monoclinic V2CrAg2S6 [C2/m] by r2SCAN meta-GGA → volume 20 Å³ per atom
orthorhombic NdOF [Pnma] by r2SCAN meta-GGA → volume 14 Å³ per atom; vs measured: NdOF (R-3m): volume 14.74 Å³/atom (diffraction)
Rb2LiIrH6 [P-3m1] by r2SCAN meta-GGA → volume 15 Å³ per atom
orthorhombic Zn9Au2La3 [Immm] by r2SCAN meta-GGA → volume 19 Å³ per atom
Ca2Ga3Al [Cm] by r2SCAN meta-GGA → volume 21 Å³ per atom
monoclinic Mo3Bi2O12 [C2/c] by r2SCAN meta-GGA → volume 14 Å³ per atom; vs measured: Mo3Bi2O12 (P21/c): volume 14.13 Å³/atom (296 K, diffraction)
tetragonal YGdS2F2 [P4mm] by r2SCAN meta-GGA → volume 17 Å³ per atom
orthorhombic RuMn2 [Cmcm] by r2SCAN meta-GGA → volume 14 Å³ per atom
hexagonal IrNbP [P-62m] by r2SCAN meta-GGA → volume 15 Å³ per atom
monoclinic Hf2MnNa2Te6 [C2/m] by r²SCAN+rVV10 → volume 30 Å³ per atom
monoclinic InCuMg4 [C2/c] by r2SCAN meta-GGA → volume 21 Å³ per atom
tetragonal PtPdCaGe2 [P4/nmm] by r2SCAN meta-GGA → volume 19 Å³ per atom
cubic CrSrNaH6 [F-43m] by r2SCAN meta-GGA → volume 12 Å³ per atom
triclinic C3H14N2O11S2U [P-1] by r²SCAN+rVV10 → volume 9 Å³ per atom; vs measured: volume 9.16 Å³/atom (150 K, diffraction)
tetragonal NiFr2F5 [P4/mmm] by r²SCAN+U → volume 22 Å³ per atom
trigonal Ta3SBr4Cl3 [P3m1] by r²SCAN+rVV10 → volume 24 Å³ per atom